Benchmark for Na2H6PtO6 (P-3)

Lattice constant c
- calculated, r²SCAN+D3(BJ): 4.544 Å
- calculated, HSE06+D3: 4.541 Å
- experiment: 4.755 Å (diffraction)

Lattice constant a
- calculated, HSE06+D3: 5.779 Å
- calculated, r²SCAN+D3(BJ): 5.758 Å
- experiment: 5.798 Å
- experiment: 5.831 Å (diffraction)

Volume
- calculated, HSE06+D3: 8.757 Å³/atom
- calculated, rVV10: 9.033 Å³/atom
- calculated, r²SCAN+D3(BJ): 8.7 Å³/atom
- calculated, vdW-DF-cx: 8.761 Å³/atom
- calculated, r²SCAN+rVV10: 8.7 Å³/atom
- calculated, SCAN+rVV10: 8.476 Å³/atom
- calculated, MACE-MPA-0+D3(BJ) (machine-learned potential): 8.914 Å³/atom
- experiment: 9.33 Å³/atom (diffraction)